DFT results

DFT (PBEsol) gives trigonal Sr₂AgHgBi₂ in P3m1 (2:2 superlattice) a D(E) averaged from about 0.4 eV below to about 0.4 eV above EF of 0.305 states/eV per atom, a Hill-averaged shear modulus GH of 16.25 GPa, an E_Hill of 42.34 GPa, a Poisson's ratio (Voigt–Reuss–Hill average) of 0.303, a polycrystalline longitudinal elastic wave velocity vl of 2.645 km/s and a transverse wave speed cT in a polycrystalline solid of 1.406 km/s.
optB88-vdW predicts that trigonal AgLaPd₂Al₂ in P3̄m1 has a D(E) averaged from about 0.4 eV below to about 0.4 eV above EF of 0.571 states/eV per atom.
DFT (r2SCAN) gives Ge2BiAsSe2 in Cm (1 + 1 superlattice) a D(E) averaged from about 0.4 eV below to about 0.4 eV above EF of 0.086 states/eV per atom.
DFT-LDA gives orthorhombic Hf₂TiN in Cmmm a D(E) averaged from about 0.4 eV below to about 0.4 eV above EF of 0.590 states/eV per atom.
SCAN gives orthorhombic Cu₄Ge₂Se₃S₃ in Pmm2 (1:1 superlattice) a D(E) averaged from about 0.4 eV below to about 0.4 eV above EF of 0.160 states/eV per atom.
DFT (r2SCAN) predicts that orthorhombic Ag₅Sn in Cmmm has a D(E) averaged from about 0.4 eV below to about 0.4 eV above EF of 0.287 states/eV per atom.
vdW-DF-cx predicts that B19 NbPt has a D(E) averaged from about 0.4 eV below to about 0.4 eV above EF of 0.829 states/eV per atom.
OFR2 gives tetragonal TaTiIr₂Rh₂Zn₂ in P4̄m2 (1:1 superlattice) (remark: doubtful: the average over energy may be far from the value at the Fermi level itself, and can even change the other way) a D(E) averaged from about 0.4 eV below to about 0.4 eV above EF of 0.307 states/eV per atom.
hybrid DFT (HSE06) gives monoclinic Ti₄GaCuZn₆ in P2/c (2:2 superlattice) a D(E) averaged from about 0.4 eV below to about 0.4 eV above EF of 0.344 states/eV per atom, a spin polarisation near the Fermi level of 3.87 % and a largest on-site spin moment of 1.285 μ_B.
r2SCAN-L predicts that cubic Cr₃Sn in Pm3̄n has a D(E) averaged from about 0.4 eV below to about 0.4 eV above EF of 0.981 states/eV per atom.
rev-vdW-DF2 gives NbVTe4 in P-3m1 (1 + 1 superlattice) a D(E) averaged from about 0.4 eV below to about 0.4 eV above EF of 0.771 states/eV per atom, a spin polarisation near the Fermi level of 18.64 % and a largest on-site spin moment of 0.936 μ_B.
DFT (r2SCAN) gives ZrHfSi2 in Pmn21 a D(E) averaged from about 0.4 eV below to about 0.4 eV above EF of 0.272 states/eV per atom.
hybrid DFT (HSE06) gives orthorhombic Hf₃Zr₃Ru₄Ir₂ in Pmma (2:2 superlattice) a D(E) averaged from about 0.4 eV below to about 0.4 eV above EF of 0.266 states/eV per atom.
v2-sregTM predicts that orthorhombic TaMoIrRh in Pmmm has a D(E) averaged from about 0.4 eV below to about 0.4 eV above EF of 0.762 states/eV per atom.
DFT (r2SCAN) gives B19 TiAu martensite a D(E) averaged from about 0.4 eV below to about 0.4 eV above EF of 0.745 states/eV per atom, a spin polarisation near the Fermi level of 19.90 % and a largest on-site spin moment of 0.991 μ_B. As measured, it has an ordered moment of 0.15 μB (orthorhombic Pmma, for Ti, neutron diffraction).
DFT (PBEsol) predicts that CoNiPdInSb in Pmc21 (2 + 2 superlattice) has a D(E) averaged from about 0.4 eV below to about 0.4 eV above EF of 0.756 states/eV per atom and a spin polarisation near the Fermi level of -7.08 %.